Computed values

r2SCAN+rVV10 gives PbNiO3 (space group Pnma) a volume of 11.0 Å³ per atom. r²SCAN predicts that chromous sulfide (space group R3m, #160) has a volume of 16.9 Å³ per atom. Measurements on CrS (P63/mmc) find a volume of 14.81 Å³/atom (diffraction). r²SCAN predicts that Ba3Dy4O9 (space group R3, #146) has a volume of 17.0 Å³ per atom. Experiment gives Ba3Dy4O9 (R3) a volume of 17.13 Å³/atom (diffraction). r2SCAN+U predicts that LuCr2O7 (space group P1, #1) has a volume of 19.5 Å³ per atom. r²SCAN predicts that Mn4Ni7Cu2Ge3 (space group R3m, #160) has a volume of 12.0 Å³ per atom. r²SCAN predicts that TaMoC2 (space group R-3m, #166) has a volume of 10.7 Å³ per atom. r2SCAN+U predicts that NiFeAlO4 (space group P4122, #91) has a volume of 9.9 Å³ per atom. r2SCAN+U gives CoTiO3 (space group R3c) a volume of 10.3 Å³ per atom. In the lab, CoTiO3 (R-3) shows a volume of 10.31 Å³/atom (diffraction). GGA-PBE predicts that Ba2ZnF6 (space group I4/mmm) has a volume of 15.8 Å³ per atom. r²SCAN predicts that Na2Cu4Hg2S5 (space group Fmm2, #42) has a volume of 20.2 Å³ per atom. r²SCAN predicts that Ca2(O2)3 (space group R-3c, #167) has a volume of 12.4 Å³ per atom. r²SCAN predicts that Ru6B8P (space group Cm, #8) has a volume of 9.9 Å³ per atom. r²SCAN predicts that Li3Al2H8(BH4) (space group P21/c, #14) has a volume of 10.0 Å³ per atom. HSE gives β-calcium tetraborate a volume of 8.1 Å³ per atom. r2SCAN+rVV10 gives CrVN2 (space group Pmm2) a volume of 8.8 Å³ per atom. r2SCAN+rVV10 predicts that Rb3TaTe4 (space group I-43m, #217) has a volume of 41.6 Å³ per atom.